Simulation summary

crystal & symmetry & system & theory & remark & electron affinity [eV] & measured \\
\hline
NbVO5 & Cm & (010) surface, 3.7 Å film & r2SCAN+D3(BJ)-ATM & - & 4.52 & - \\
t-hafnium(IV) oxide(100) surface & - & d_slab = 10.7 Å & HSE06@PBE & - & 1.45 & HfO2 (phase not stated): electron affinity = 2.7 eV \\
AlGa5Te3Se3 & - & free-standing 2D crystal & PBEsol+D3(BJ) & doubtful & 3.60 & - \\
Al5GaSb6(010) surface & No. 8 & d_slab = 19.8 Å & PBE+D3(BJ) & - & 3.86 & - \\
InGa2As3(010) surface & No. 36 & d_slab = 10.6 Å & r²SCAN & - & 3.95 & - \\
BN & P-6m2 & sheet, 1 layer & DFT-LDA & - & 1.62 & BN (cubic, F-43m): electron affinity = -0.3 eV \\
wurtzite CdTe & P63mc & (10-10) surface, 16.2 Å film & GGA-PBEsol & - & 4.34 & CdTe (F-43m): electron affinity = 4.28 eV \\
YBi3O4Cl4 & - & free-standing 2D crystal & GGA-PBE & doubtful & 4.15 & - \\
Pb4SnTe5 & R-3m & (11-20) surface, 4.5 Å film & r²SCAN & - & 3.55 & - \\
Bi2Te3 (dibismuth tritelluride) & No. 166 & free-standing 2D crystal, 1-layer & HSE & - & 4.22 & Bi2Te3 (R-3m): electron affinity = 5.2 eV \\
SnSi2Ge3(100) surface & No. 119 & H-terminated 4.0 Å slab & optB86b-vdW & - & 3.37 & - \\
3R-moly disulfide & - & free-standing 2D crystal, 4-layer & DFT-LDA & doubtful & 4.51 & MoS2 (P63/mmc): electron affinity = 4 eV \\
ordered Mg0.25Cd0.75O(010) surface & No. 38 & d_slab = 12.9 Å & r²SCAN & - & 4.78 & - \\
AlCl3 (aluminium trichloride) & No. 12 & free-standing 2D crystal, 1-layer & PBE+D4 & - & 2.53 & - \\
RbSrCO3F & P-6m2 & (11-20) surface, 13.2 Å film & GGA-PBEsol & - & 1.62 & - \\
β-trisilicon tetranitride(0001) surface & - & d_slab = 4.4 Å & HSE & - & 4.15 & Si3N4 (amorphous): electron affinity = 2 eV \\
pyrite iron diselenide(001) surface & - & d_slab = 11.4 Å & GGA-PBEsol & doubtful & 4.61 & - \\
ordered Sn0.5Ge0.25Si0.25(11-20) surface & No. 160 & H-terminated 8.6 Å slab & DFT-LDA & - & 3.52 & - \\
BeGeAs2(11-20) surface & No. 160 & d_slab = 7.7 Å & GGA-PBEsol & - & 4.70 & - \\
hexagonal gallium monotelluride & No. 194 & free-standing 2D crystal, 3-layer & PBEsol+D3(BJ) & - & 3.98 & - \\
In2SeS & R3m & sheet, 2 layers & PBE0@PBE & doubtful & 4.30 & - \\
periclase (magnesium monoxide) & - & (110) face, d_slab = 10.5 Å & HSE & - & 2.10 & MgO (Fm-3m): electron affinity = 1 eV \\
Sn3PtSe8 & No. 12 & free-standing 2D crystal, 1-layer & PBE0@PBE & - & 4.46 & - \\
Cd2SnO4 & Pbam & (010) surface, 5.0 Å film & DFT-LDA & - & 5.22 & - \\